Relaxed structures from a DFT study of Cu on Bi's site in SrBi2Ta2O9 (Cmc21)

They can include metastable forms and reference structures, such as a clean host or a free molecule. Learned potentials proposed many of the starting structures, and made any amorphous part.

A periodic cell (Bi35CuO162Sr18Ta36, charge +2), relaxed in r2SCAN:
252
Lattice="12.5713 8.3291 0 12.5713 -8.3291 0 0 0 -16.6749" pbc="T T T"
Cu 5.698 1.158 -16.487
Bi 7.67 4.544 -16.358
Bi 7.592 -1.334 -16.281
Bi 17.564 -1.262 -16.308
Bi 20.062 1.522 -16.341
Bi 17.584 4.297 -16.288
O 10.407 -2.713 -15.509
O 14.581 -2.694 -15.504
O 2.08 0.033 -15.535
O 23.036 0.071 -15.503
O 14.693 2.835 -15.518
O 10.462 2.853 -15.527
O 10.845 -5.534 -15.378
O 14.398 -5.506 -15.396
O 10.867 0.038 -15.395
O 14.251 0.04 -15.394
O 10.913 5.593 -15.399
O 14.24 5.586 -15.417
O 4.797 2.221 -15.268
O 6.227 -0.02 -15.189
O 6.319 -2.754 -15.083
O 18.834 -2.767 -15.107
O 18.851 0.036 -15.109
O 18.815 2.805 -15.091
O 4.128 1.554 -14.194
O 12.657 -7.179 -14.086
O 12.534 -1.642 -14.057
O 16.514 -1.071 -14.131
O 8.601 -0.996 -14.093
O 12.576 3.907 -14.072
O 16.514 4.54 -14.128
O 8.629 4.577 -14.144
Ta 14.596 -6.975 -14.048
Sr 12.584 -4.164 -14.011
Ta 10.48 -1.389 -14.002
Ta 14.657 -1.376 -14.009
Sr 12.56 1.39 -13.996
Ta 22.962 1.402 -14.01
O 21.141 1.694 -14.044
Ta 10.472 4.171 -14.015
Ta 14.656 4.162 -14.018
Sr 12.572 6.924 -13.985
Bi 7.497 -4.339 -13.518
Bi 4.987 -1.592 -13.518
Bi 20.093 -1.54 -13.51
Bi 17.602 1.207 -13.529
Bi 7.592 1.125 -13.434
Bi 17.52 -4.226 -13.33
O 2.226 -0.077 -12.757
O 23.083 -0.082 -12.751
O 10.441 2.69 -12.756
O 10.447 -2.873 -12.735
O 14.684 -2.86 -12.746
O 14.672 2.693 -12.732
O 10.882 -5.625 -12.63
O 14.389 -5.629 -12.638
O 10.858 -0.065 -12.619
O 14.256 -0.056 -12.617
O 10.877 5.491 -12.621
O 14.283 5.501 -12.632
O 6.294 2.699 -12.427
O 6.283 -2.891 -12.315
O 18.8 -2.819 -12.299
O 6.263 -0.132 -12.332
O 18.864 -0.082 -12.311
O 18.804 2.681 -12.317
O 21.197 -1.751 -11.36
O 8.605 1.009 -11.437
O 8.611 -4.556 -11.321
O 16.545 -4.447 -11.334
O 12.599 -3.955 -11.344
O 3.96 -1.788 -11.333
O 16.513 1.01 -11.308
O 12.53 1.624 -11.304
O 12.599 7.19 -11.334
Sr 12.574 -6.953 -11.201
Ta 10.447 -4.197 -11.239
Ta 14.633 -4.169 -11.22
Sr 12.553 -1.407 -11.206
Ta 10.489 1.377 -11.233
Ta 14.674 1.366 -11.228
Sr 12.579 4.153 -11.219
Ta 10.48 6.925 -11.24
Ta 14.68 6.919 -11.229
Bi 7.516 -1.279 -10.713
Bi 17.582 -1.212 -10.706
Bi 5.042 1.536 -10.703
Bi 20.09 1.545 -10.735
Bi 7.567 4.347 -10.681
Bi 17.581 4.31 -10.732
O 10.477 -2.722 -9.964
O 14.659 -2.696 -9.959
O 2.115 0.077 -9.971
O 23.047 0.07 -9.965
O 14.658 2.847 -9.959
O 10.412 2.853 -9.973
O 10.882 5.608 -9.855
O 10.884 -5.508 -9.85
O 14.291 -5.5 -9.845
O 10.82 0.049 -9.844
O 14.247 0.05 -9.84
O 14.276 5.599 -9.842
O 6.257 0.073 -9.55
O 6.315 2.865 -9.563
O 6.283 -2.708 -9.534
O 18.838 -2.68 -9.531
O 18.862 0.087 -9.524
O 18.826 2.854 -9.539
O 8.6 -1.052 -8.555
O 3.957 1.746 -8.587
O 21.191 1.76 -8.557
O 8.618 4.558 -8.593
O 12.583 -7.183 -8.531
Ta 10.466 -6.932 -8.455
O 12.551 -1.629 -8.525
O 16.499 -1.012 -8.541
O 12.544 3.915 -8.537
Ta 10.478 4.173 -8.455
O 16.512 4.521 -8.527
Sr 12.559 -4.163 -8.414
Ta 10.454 -1.394 -8.448
Ta 14.647 -1.378 -8.439
Ta 2.097 1.387 -8.446
Sr 12.554 1.387 -8.424
Ta 14.665 4.169 -8.448
Sr 12.567 6.95 -8.431
Bi 7.532 -4.356 -7.958
Bi 17.598 -4.343 -7.951
Bi 17.573 1.211 -7.952
Bi 5.013 -1.578 -7.931
Bi 20.099 -1.551 -7.94
Bi 7.539 1.187 -7.922
O 10.44 -2.866 -7.174
O 14.658 -2.864 -7.178
O 2.124 -0.091 -7.186
O 23.03 -0.078 -7.18
O 10.432 2.695 -7.191
O 14.652 2.689 -7.179
O 10.867 -5.614 -7.066
O 14.272 -5.616 -7.062
O 10.846 -0.061 -7.067
O 14.246 -0.058 -7.056
O 10.851 5.496 -7.066
O 14.25 5.49 -7.065
O 6.285 -2.897 -6.752
O 18.825 -2.874 -6.763
O 18.844 -0.099 -6.753
O 6.305 2.684 -6.769
O 18.819 2.676 -6.76
O 6.265 -0.122 -6.746
O 8.606 -4.589 -5.779
O 16.509 -4.554 -5.769
O 3.936 -1.789 -5.767
O 21.184 -1.758 -5.764
O 8.596 1.005 -5.777
O 16.502 0.999 -5.777
O 12.564 7.176 -5.754
Ta 10.452 -4.191 -5.666
Ta 14.658 -4.189 -5.663
O 12.547 -3.932 -5.733
Ta 10.454 1.371 -5.672
Ta 14.659 1.372 -5.669
O 12.548 1.624 -5.734
Sr 12.555 4.147 -5.653
Ta 10.461 6.923 -5.673
Ta 14.655 6.917 -5.671
Sr 12.557 -6.956 -5.649
Sr 12.541 -1.406 -5.648
Bi 17.581 -1.246 -5.203
Bi 20.087 1.554 -5.19
Bi 7.531 4.305 -5.176
Bi 17.592 4.315 -5.205
Bi 7.529 -1.224 -5.143
Bi 5.028 1.568 -5.144
O 10.387 -2.714 -4.393
O 14.666 -2.704 -4.402
O 2.081 0.069 -4.4
O 23.035 0.065 -4.387
O 10.434 2.852 -4.407
O 14.703 2.855 -4.398
O 10.852 -5.516 -4.276
O 14.241 -5.51 -4.279
O 10.815 0.049 -4.285
O 14.249 0.053 -4.283
O 10.868 5.595 -4.286
O 14.252 5.596 -4.286
O 6.277 -2.712 -3.983
O 18.855 -2.662 -4.024
O 18.85 0.054 -3.976
O 6.338 2.834 -3.963
O 18.817 2.848 -3.986
O 6.263 0.078 -3.939
O 12.51 -1.619 -3.013
O 16.494 -1.042 -2.958
O 3.931 1.761 -3.04
O 21.166 1.762 -2.99
O 12.569 3.899 -2.972
O 8.612 4.54 -2.995
O 12.556 -7.182 -2.913
Ta 14.661 -6.939 -2.89
Sr 12.551 -4.161 -2.863
Ta 10.45 -1.385 -2.886
Ta 14.639 -1.377 -2.901
O 8.591 -0.976 -2.943
Sr 12.539 1.378 -2.873
Ta 23.016 1.392 -2.889
Ta 10.456 4.169 -2.897
Ta 14.641 4.166 -2.891
O 16.495 4.618 -2.938
Sr 12.558 6.95 -2.893
Bi 20.081 -1.545 -2.523
Bi 7.528 -4.38 -2.409
Bi 4.977 -1.662 -2.407
Bi 7.526 1.214 -2.413
Bi 17.557 1.164 -2.398
Bi 17.544 -4.408 -2.276
O 10.437 -2.867 -1.607
O 14.506 -2.827 -1.627
O 2.106 -0.101 -1.629
O 22.951 -0.092 -1.609
O 10.444 2.688 -1.623
O 14.697 2.695 -1.618
O 10.837 -5.62 -1.497
O 14.317 -5.597 -1.494
O 10.862 -0.064 -1.497
O 14.231 -0.053 -1.515
O 10.864 5.49 -1.506
O 14.21 5.496 -1.51
O 18.916 -2.9 -1.261
O 6.305 -2.874 -1.196
O 18.864 -0.12 -1.217
O 18.814 2.655 -1.206
O 6.28 -0.071 -1.107
O 6.131 2.518 -1.089
O 16.515 -4.151 -0.303
O 8.596 -4.583 -0.201
O 3.933 -1.852 -0.227
O 16.499 0.942 -0.223
O 8.617 0.977 -0.185
O 12.573 1.619 -0.182
O 12.529 7.195 -0.202
Sr 12.578 -6.927 -0.122
Ta 10.448 -4.193 -0.107
Ta 14.679 -4.152 -0.12
O 12.525 -3.985 -0.14
O 21.211 -1.889 -0.105
Sr 12.557 -1.425 -0.099
Ta 10.449 1.358 -0.11
Ta 14.648 1.357 -0.12
Sr 12.56 4.124 -0.096
Ta 10.532 6.93 -0.113
Ta 14.683 6.899 -0.131

A periodic cell (Bi35CuO162Sr18Ta36, charge -1, atomic moments summing to 1 μB), relaxed in r2SCAN:
252
Lattice="12.5713 8.3291 0 12.5713 -8.3291 0 0 0 -16.6749" pbc="T T T"
Cu 6.028 1.433 -16.452
Bi 7.581 -1.262 -16.29
Bi 17.615 -1.239 -16.321
Bi 20.122 1.561 -16.291
Bi 7.574 4.333 -16.305
Bi 17.601 4.331 -16.304
O 10.465 -2.695 -15.529
O 14.667 -2.693 -15.518
O 2.126 0.064 -15.489
O 23.024 0.077 -15.523
O 10.462 2.856 -15.519
O 14.689 2.853 -15.523
O 10.863 -5.498 -15.401
O 14.354 -5.501 -15.384
O 10.886 0.052 -15.399
O 14.265 0.053 -15.402
O 10.886 5.606 -15.403
O 14.261 5.605 -15.403
O 6.311 -2.697 -15.113
O 18.852 -2.703 -15.137
O 6.305 0.069 -15.127
O 18.873 0.082 -15.117
O 6.412 2.804 -15.108
O 18.843 2.86 -15.104
O 12.557 -7.167 -14.096
O 12.573 -1.638 -14.08
O 8.632 -1.047 -14.127
O 16.521 -1.002 -14.12
O 21.2 1.773 -14.12
O 12.576 3.914 -14.085
O 8.638 4.563 -14.107
O 16.52 4.552 -14.133
Ta 10.489 -6.93 -14.009
Sr 12.581 -4.17 -13.998
Ta 10.487 -1.382 -14.011
Ta 14.677 -1.379 -14.012
Ta 2.165 1.408 -14.002
Sr 12.573 1.396 -13.988
Ta 10.484 4.18 -14.01
Ta 14.674 4.181 -14.015
Sr 12.58 6.972 -13.989
O 3.964 1.762 -13.813
Bi 17.612 -4.491 -13.649
Bi 5.045 -1.534 -13.554
Bi 7.553 1.204 -13.563
Bi 7.547 -4.348 -13.518
Bi 20.098 -1.596 -13.526
Bi 17.604 1.199 -13.535
O 10.461 -2.862 -12.744
O 14.688 -2.857 -12.74
O 2.059 -0.086 -12.733
O 23.032 -0.083 -12.738
O 10.454 2.697 -12.739
O 14.693 2.695 -12.747
O 10.867 -5.606 -12.617
O 14.215 -5.599 -12.619
O 10.869 -0.056 -12.621
O 14.267 -0.056 -12.624
O 10.886 5.497 -12.62
O 14.267 5.492 -12.621
O 6.297 -2.864 -12.343
O 18.825 -2.895 -12.347
O 6.284 -0.098 -12.345
O 18.869 -0.1 -12.333
O 6.334 2.669 -12.337
O 18.839 2.681 -12.33
O 8.622 -4.55 -11.332
O 16.509 -4.595 -11.333
O 12.56 -3.913 -11.29
O 3.947 -1.764 -11.35
O 21.194 -1.782 -11.34
O 8.627 0.991 -11.3
O 16.52 0.997 -11.341
O 12.575 1.631 -11.307
O 12.564 7.173 -11.286
Sr 12.568 -6.959 -11.22
Ta 10.476 -4.176 -11.231
Ta 14.677 -4.195 -11.247
Sr 12.577 -1.402 -11.209
Ta 10.468 1.375 -11.229
Ta 14.674 1.375 -11.235
Sr 12.573 4.154 -11.204
Ta 10.469 6.925 -11.232
Ta 14.671 6.931 -11.238
Bi 7.544 -1.205 -10.755
Bi 17.604 -1.233 -10.769
Bi 5.021 1.57 -10.793
Bi 7.518 4.332 -10.791
Bi 17.604 4.351 -10.762
Bi 20.107 1.56 -10.748
O 10.446 -2.695 -9.961
O 14.692 -2.708 -9.965
O 2.115 0.07 -9.956
O 23.016 0.073 -9.96
O 10.462 2.852 -9.959
O 14.691 2.851 -9.963
O 10.871 -5.503 -9.84
O 14.256 -5.506 -9.843
O 14.271 0.049 -9.845
O 10.888 0.052 -9.84
O 10.868 5.601 -9.84
O 14.272 5.6 -9.845
O 6.301 -2.685 -9.555
O 18.839 -2.693 -9.564
O 6.268 0.089 -9.557
O 18.868 0.082 -9.561
O 6.29 2.866 -9.574
O 18.837 2.867 -9.556
O 8.626 -0.999 -8.551
O 16.524 -1.009 -8.555
O 3.943 1.777 -8.558
O 21.192 1.775 -8.553
O 16.523 4.552 -8.556
O 12.566 -7.192 -8.525
Ta 10.471 -6.929 -8.454
Ta 14.671 -6.925 -8.459
O 12.575 -1.638 -8.525
Ta 10.473 -1.373 -8.455
Ta 14.677 -1.382 -8.46
O 12.575 3.919 -8.524
Ta 10.462 4.178 -8.454
Ta 14.675 4.179 -8.456
O 8.62 4.548 -8.542
Sr 12.573 -4.155 -8.437
Sr 12.577 1.399 -8.43
Sr 12.572 6.947 -8.436
Bi 7.535 -4.348 -7.974
Bi 17.6 -4.347 -7.991
Bi 5.033 -1.563 -7.976
Bi 20.109 -1.577 -7.98
Bi 7.533 1.211 -7.987
Bi 17.6 1.198 -7.973
O 10.458 -2.856 -7.185
O 14.691 -2.86 -7.184
O 2.115 -0.076 -7.18
O 23.026 -0.08 -7.183
O 10.455 2.695 -7.184
O 14.689 2.696 -7.186
O 10.875 -5.609 -7.063
O 14.262 -5.609 -7.063
O 10.88 -0.055 -7.061
O 14.274 -0.057 -7.066
O 10.878 5.496 -7.062
O 14.271 5.498 -7.064
O 6.298 -2.871 -6.773
O 18.838 -2.875 -6.784
O 6.277 -0.098 -6.777
O 18.873 -0.1 -6.775
O 6.299 2.687 -6.793
O 18.839 2.679 -6.776
O 8.625 -4.553 -5.776
O 16.52 -4.565 -5.779
O 3.948 -1.773 -5.776
O 21.198 -1.772 -5.783
O 8.622 0.999 -5.769
O 16.523 1.003 -5.778
O 12.573 7.186 -5.752
Sr 12.573 -6.951 -5.652
Ta 10.474 -4.177 -5.677
Ta 14.674 -4.18 -5.675
O 12.573 -3.92 -5.749
Sr 12.575 -1.397 -5.657
Ta 10.469 1.377 -5.678
Ta 14.677 1.377 -5.676
O 12.574 1.634 -5.747
Sr 12.575 4.154 -5.656
Ta 10.472 6.928 -5.677
Ta 14.671 6.931 -5.677
Bi 7.536 -1.228 -5.198
Bi 17.605 -1.224 -5.188
Bi 5.033 1.577 -5.193
Bi 20.106 1.568 -5.193
Bi 7.539 4.335 -5.194
Bi 17.594 4.355 -5.178
O 10.452 -2.699 -4.409
O 14.69 -2.698 -4.407
O 2.11 0.073 -4.398
O 23.034 0.078 -4.404
O 10.457 2.854 -4.404
O 14.697 2.857 -4.403
O 10.881 -5.498 -4.284
O 14.266 -5.499 -4.281
O 10.872 0.057 -4.285
O 14.266 0.055 -4.287
O 10.881 5.607 -4.285
O 14.263 5.606 -4.287
O 6.291 -2.675 -3.988
O 18.858 -2.674 -4.012
O 6.277 0.085 -3.99
O 18.868 0.095 -3.996
O 6.338 2.835 -4.002
O 18.842 2.875 -3.994
O 12.579 -7.177 -2.962
O 12.564 -1.626 -2.988
O 8.623 -1.01 -3.005
O 16.518 -1.008 -2.99
O 3.952 1.766 -3.037
O 21.2 1.782 -2.998
O 12.573 3.916 -2.973
O 8.629 4.551 -3.003
O 16.517 4.584 -2.986
Ta 10.476 -6.926 -2.896
Ta 14.682 -6.926 -2.891
Sr 12.58 -4.153 -2.864
Ta 10.475 -1.375 -2.899
Ta 14.668 -1.375 -2.898
Sr 12.571 1.399 -2.877
Ta 10.477 4.18 -2.896
Ta 14.67 4.189 -2.89
Sr 12.575 6.958 -2.872
Bi 7.56 1.223 -2.494
Bi 7.543 -4.342 -2.409
Bi 20.118 -1.572 -2.424
Bi 5.027 -1.539 -2.364
Bi 17.603 1.206 -2.405
Bi 17.589 -4.382 -2.315
O 10.465 -2.858 -1.631
O 14.628 -2.842 -1.628
O 2.121 -0.08 -1.622
O 23.033 -0.081 -1.631
O 10.457 2.697 -1.627
O 14.691 2.702 -1.627
O 10.879 -5.611 -1.504
O 14.303 -5.601 -1.497
O 10.873 -0.057 -1.504
O 14.262 -0.05 -1.511
O 10.882 5.498 -1.506
O 14.254 5.503 -1.504
O 18.862 -2.868 -1.22
O 6.315 -2.848 -1.206
O 18.878 -0.098 -1.22
O 6.292 -0.023 -1.175
O 6.362 2.677 -1.215
O 18.845 2.688 -1.214
O 16.548 -4.359 -0.271
O 8.627 -4.545 -0.224
O 12.57 -3.945 -0.174
O 3.936 -1.821 -0.234
O 21.205 -1.765 -0.224
O 8.632 1.008 -0.188
O 16.518 1.002 -0.227
O 12.575 1.636 -0.193
O 12.579 7.199 -0.188
Sr 12.591 -6.934 -0.076
Ta 10.482 -4.179 -0.117
Ta 14.711 -4.174 -0.114
Ta 2.104 -1.385 -0.105
Sr 12.58 -1.413 -0.098
Ta 10.474 1.375 -0.114
Ta 14.671 1.374 -0.118
Sr 12.575 4.155 -0.095
Ta 10.477 6.933 -0.116

A periodic cell (Bi35CuO162Sr18Ta36, charge +1, atomic moments summing to 0.9 μB), relaxed in r2SCAN:
252
Lattice="12.5713 8.3291 0 12.5713 -8.3291 0 0 0 -16.6749" pbc="T T T"
Cu 6.186 1.39 -16.471
Bi 7.613 -1.345 -16.275
Bi 17.597 -1.253 -16.289
Bi 20.113 1.533 -16.27
Bi 7.624 4.336 -16.267
Bi 17.6 4.311 -16.28
O 10.461 -2.708 -15.537
O 14.713 -2.708 -15.528
O 2.13 0.051 -15.49
O 23.013 0.063 -15.52
O 10.455 2.845 -15.521
O 14.703 2.843 -15.517
O 10.855 -5.506 -15.405
O 14.397 -5.505 -15.389
O 10.89 0.045 -15.396
O 14.269 0.04 -15.403
O 10.873 5.597 -15.402
O 14.261 5.594 -15.398
O 6.349 0.101 -15.188
O 6.419 2.706 -15.187
O 6.312 -2.696 -15.104
O 18.863 -2.73 -15.141
O 18.864 0.065 -15.101
O 18.84 2.845 -15.087
O 12.548 -7.167 -14.113
O 12.574 -1.657 -14.097
O 8.63 -1.067 -14.143
O 16.528 -1.018 -14.119
O 21.193 1.765 -14.115
O 12.572 3.9 -14.089
O 8.627 4.522 -14.117
O 16.522 4.559 -14.115
Ta 10.484 -6.944 -14.007
Sr 12.577 -4.19 -13.995
Ta 10.499 -1.398 -14.014
Ta 14.679 -1.388 -14.012
Ta 2.163 1.389 -13.999
Sr 12.58 1.381 -13.984
Ta 10.492 4.164 -14.006
Ta 14.668 4.169 -14.011
Sr 12.576 6.961 -13.989
O 3.961 1.741 -13.776
Bi 17.567 -4.525 -13.555
Bi 7.555 -4.371 -13.499
Bi 5.004 -1.586 -13.49
Bi 20.081 -1.608 -13.507
Bi 7.597 1.181 -13.514
Bi 17.597 1.193 -13.519
O 14.676 -2.869 -12.75
O 10.471 -2.874 -12.744
O 2.045 -0.101 -12.733
O 23.042 -0.092 -12.733
O 10.457 2.683 -12.739
O 14.691 2.686 -12.742
O 10.867 -5.617 -12.614
O 14.202 -5.615 -12.624
O 10.868 -0.074 -12.624
O 14.272 -0.07 -12.625
O 10.876 5.485 -12.619
O 14.257 5.478 -12.618
O 6.298 -0.124 -12.354
O 6.284 -2.898 -12.322
O 18.808 -2.906 -12.32
O 18.862 -0.115 -12.321
O 6.354 2.649 -12.335
O 18.841 2.659 -12.313
O 16.514 -4.592 -11.425
O 3.943 -1.773 -11.385
O 8.62 -4.559 -11.329
Ta 14.66 -4.203 -11.253
O 12.572 -3.926 -11.284
O 21.187 -1.79 -11.332
O 8.633 0.974 -11.317
O 16.521 0.988 -11.333
O 12.573 1.616 -11.309
O 12.565 7.156 -11.278
Sr 12.57 -6.972 -11.217
Ta 10.471 -4.191 -11.229
Sr 12.579 -1.412 -11.206
Ta 10.481 1.363 -11.223
Ta 14.676 1.364 -11.23
Sr 12.573 4.142 -11.198
Ta 10.463 6.912 -11.228
Ta 14.653 6.918 -11.236
Bi 17.597 -1.253 -10.761
Bi 5.036 1.523 -10.759
Bi 7.519 4.322 -10.771
Bi 7.552 -1.246 -10.738
Bi 20.109 1.525 -10.741
Bi 17.606 4.3 -10.739
O 10.446 -2.705 -9.963
O 14.711 -2.722 -9.968
O 2.123 0.054 -9.954
O 23.014 0.062 -9.958
O 10.46 2.842 -9.958
O 14.691 2.838 -9.957
O 10.872 -5.513 -9.841
O 14.289 -5.517 -9.849
O 10.888 0.041 -9.839
O 14.271 0.036 -9.845
O 10.865 5.589 -9.838
O 14.282 5.59 -9.842
O 6.275 0.064 -9.557
O 18.87 0.06 -9.551
O 6.287 2.852 -9.56
O 6.298 -2.711 -9.546
O 18.832 -2.707 -9.545
O 18.841 2.839 -9.547
O 8.625 -1.008 -8.551
O 3.955 1.75 -8.554
O 12.571 -7.199 -8.531
O 12.574 -1.652 -8.524
Ta 10.477 -1.387 -8.453
Ta 14.678 -1.393 -8.458
O 16.525 -1.018 -8.546
Ta 2.104 1.389 -8.455
Ta 23.044 1.387 -8.454
O 21.192 1.761 -8.547
O 12.578 3.914 -8.521
Ta 14.671 4.168 -8.45
O 8.619 4.538 -8.531
O 16.525 4.537 -8.541
Sr 12.579 -4.172 -8.438
Sr 12.582 1.389 -8.427
Ta 10.462 4.17 -8.45
Sr 12.573 6.937 -8.434
Bi 7.543 -4.373 -7.969
Bi 17.597 -4.364 -7.973
Bi 5.02 -1.594 -7.973
Bi 20.102 -1.584 -7.986
Bi 7.542 1.184 -7.964
Bi 17.592 1.179 -7.975
O 10.451 -2.866 -7.182
O 14.694 -2.873 -7.183
O 2.118 -0.084 -7.176
O 23.026 -0.09 -7.176
O 10.457 2.684 -7.185
O 14.69 2.689 -7.178
O 10.874 -5.618 -7.065
O 14.267 -5.617 -7.071
O 10.878 -0.062 -7.065
O 14.278 -0.065 -7.067
O 10.883 5.492 -7.06
O 14.276 5.496 -7.063
O 6.299 -2.886 -6.763
O 18.837 -2.882 -6.774
O 6.264 -0.116 -6.764
O 18.871 -0.109 -6.769
O 6.293 2.663 -6.76
O 18.83 2.67 -6.769
O 8.621 -4.573 -5.778
O 16.516 -4.597 -5.768
O 3.953 -1.791 -5.78
O 21.199 -1.81 -5.752
O 8.618 0.989 -5.77
O 16.524 0.983 -5.775
Sr 12.571 -6.957 -5.665
Ta 10.468 -4.19 -5.678
Ta 14.67 -4.192 -5.675
O 12.567 -3.927 -5.746
Sr 12.574 -1.403 -5.665
Ta 10.467 1.367 -5.679
Ta 14.679 1.37 -5.672
O 12.577 1.623 -5.738
Sr 12.58 4.145 -5.659
Ta 10.478 6.915 -5.672
Ta 14.678 6.923 -5.672
O 12.582 7.187 -5.733
Bi 7.511 -1.258 -5.206
Bi 17.582 -1.229 -5.193
Bi 20.089 1.541 -5.204
Bi 5.034 1.562 -5.197
Bi 17.595 4.324 -5.2
Bi 7.55 4.365 -5.197
O 10.427 -2.711 -4.402
O 14.691 -2.711 -4.406
O 2.178 0.081 -4.394
O 23.03 0.068 -4.397
O 10.46 2.845 -4.406
O 14.726 2.855 -4.396
O 10.878 -5.514 -4.284
O 14.246 -5.512 -4.29
O 10.852 0.046 -4.284
O 14.268 0.045 -4.288
O 10.893 5.594 -4.285
O 14.271 5.603 -4.286
O 6.278 -2.704 -3.993
O 18.812 -2.71 -4.001
O 6.298 0.084 -3.976
O 18.865 0.064 -3.994
O 6.324 2.847 -3.956
O 18.829 2.847 -3.994
O 12.597 -7.197 -2.972
O 12.548 -1.628 -3.008
O 16.517 -1.026 -2.984
O 21.192 1.77 -2.983
O 3.935 1.902 -2.992
O 12.589 3.909 -2.977
O 8.632 4.548 -3.015
Ta 14.639 -6.934 -2.889
Sr 12.567 -4.155 -2.885
Ta 10.497 -1.39 -2.897
Ta 14.67 -1.379 -2.902
O 8.618 -0.998 -2.945
Sr 12.572 1.39 -2.884
Ta 23.032 1.395 -2.898
Ta 10.474 4.169 -2.898
Ta 14.654 4.182 -2.884
O 16.514 4.646 -2.945
Sr 12.569 6.941 -2.872
Bi 7.667 1.105 -2.501
Bi 7.531 -4.376 -2.421
Bi 4.971 -1.646 -2.369
Bi 20.099 -1.59 -2.437
Bi 17.601 1.174 -2.389
Bi 17.654 -4.501 -2.294
O 10.491 -2.87 -1.626
O 14.58 -2.836 -1.629
O 2.136 -0.084 -1.624
O 23.041 -0.084 -1.627
O 10.474 2.69 -1.63
O 14.711 2.699 -1.621
O 10.89 -5.616 -1.506
O 14.257 -5.611 -1.504
O 10.895 -0.066 -1.508
O 14.26 -0.05 -1.517
O 10.886 5.49 -1.509
O 14.235 5.497 -1.505
O 6.318 -2.852 -1.199
O 18.867 -2.946 -1.25
O 18.87 -0.142 -1.213
O 6.423 2.602 -1.164
O 18.839 2.67 -1.207
O 6.305 0.023 -1.102
O 16.527 -4.396 -0.414
O 3.927 -1.857 -0.258
O 8.614 -4.543 -0.217
O 21.196 -1.787 -0.235
O 8.661 0.972 -0.238
O 16.524 0.972 -0.216
O 12.585 1.631 -0.188
O 12.58 7.19 -0.182
Sr 12.58 -6.953 -0.066
Ta 10.458 -4.197 -0.118
Ta 14.654 -4.178 -0.129
O 12.597 -3.959 -0.147
Sr 12.582 -1.416 -0.098
Ta 10.496 1.364 -0.114
Ta 14.678 1.364 -0.118
Sr 12.573 4.149 -0.091
Ta 10.47 6.921 -0.119
Ta 14.668 6.93 -0.102
